{"compound": "Ni3 Rh2", "space_group": "No. 71", "method": "SevenNet-l3i5 (machine-learned potential)", "V/N [Å³ per atom]": 12.4}
{"compound": "cotunnite (PbCl2)", "space_group": "No. 62", "method": "PET-OMAD-S (machine-learned potential)", "V/N [Å³ per atom]": 25.6, "experimental value": "volume 25.91 Å³/atom (diffraction)"}
{"compound": "Ag2 Au2 Sb1 Sn1", "space_group": "No. 99", "method": "r2SCAN+rVV10", "V/N [Å³ per atom]": 20.2}
{"compound": "Ca1 Ge1 Mg1", "space_group": "No. 129", "method": "r2SCAN", "V/N [Å³ per atom]": 23.6}
{"compound": "Bi2 O2 Se1", "space_group": "No. 139", "method": "HSE06", "V/N [Å³ per atom]": 18.4, "experimental value": "volume 18.49 Å³/atom (diffraction)"}
{"compound": "Hf2 N2 Se1", "space_group": "No. 194", "system": "+0.75% biaxial strain in the (0001) plane", "method": "PET-OMat-S (machine-learned potential)", "V/N [Å³ per atom]": 15.2}
{"compound": "Ag1 F6 Ta1", "space_group": "No. 132", "method": "SevenNet-0 (machine-learned potential)", "V/N [Å³ per atom]": 15.7, "experimental value": "volume 14.98 Å³/atom (diffraction)"}
{"compound": "Pt5 S3 Se5 Te2", "space_group": "No. 156", "system": "at 8 GPa", "method": "r2SCAN+D3(BJ)", "V/N [Å³ per atom]": 18.4}
{"compound": "In4Se3S", "space_group": "Pm", "method": "vdW-DF-C09", "V/N [Å³ per atom]": 28.8}
{"compound": "Nb1 Ni1 Ti2", "space_group": "No. 65", "method": "r2SCAN+rVV10", "V/N [Å³ per atom]": 15.2}
{"compound": "Au2 Cd1 Mg5 Pt4", "space_group": "No. 139", "system": "at 5 GPa", "method": "r2SCAN+rVV10", "V/N [Å³ per atom]": 15.6}
{"compound": "Cd6 S5 Se1", "space_group": "No. 160", "method": "PBEsol", "V/N [Å³ per atom]": 25.2}
{"compound": "As2 In3 N1", "space_group": "No. 156", "system": "+2% biaxial strain in the (10-10) plane", "method": "MS0", "V/N [Å³ per atom]": 24.5}
{"compound": "AgSn", "space_group": "P21/m", "method": "r2SCAN+rVV10", "V/N [Å³ per atom]": 21.5}
{"compound": "Cu2 Ti3", "space_group": "No. 139", "system": "at 4 GPa", "method": "r2SCAN", "V/N [Å³ per atom]": 14.3}
{"compound": "Ga1 In1 S1 Se1", "space_group": "No. 160", "system": "-2% biaxial strain in the (0001) plane", "method": "vdW-DF-cx", "V/N [Å³ per atom]": 25.1}
{"compound": "Ca1 Ir2 Zr2", "space_group": "No. 139", "system": "-3% biaxial strain in the (001) plane", "method": "HSE06", "V/N [Å³ per atom]": 21.6}
{"compound": "As1 Ga2 In2 P2 Sb1", "space_group": "No. 3", "method": "BLYP", "V/N [Å³ per atom]": 28.5}
{"compound": "GaSH", "space_group": "P-6m2", "method": "PBEsol", "V/N [Å³ per atom]": 11.8}
{"compound": "Be1 H1 Mg1 P1", "space_group": "No. 156", "method": "r2SCAN", "V/N [Å³ per atom]": 12.1}
{"compound": "Hf2 Hg1 Pt2 Zn1", "space_group": "No. 12", "system": "+1.6% biaxial strain in the (001) plane", "method": "LDA", "V/N [Å³ per atom]": 17.2}
{"compound": "TaNiGe", "space_group": "P63mc", "method": "PBEsol", "V/N [Å³ per atom]": 14.1}
{"compound": "Se", "space_group": "No. 4", "method": "LDA", "V/N [Å³ per atom]": 24.3, "experimental value": "Se (P21/c): volume 29.25 Å³/atom (150 K, diffraction)"}
{"compound": "Ag2 La1 Sb2 Sr1", "space_group": "No. 164", "method": "vdW-DF-cx", "V/N [Å³ per atom]": 27.2}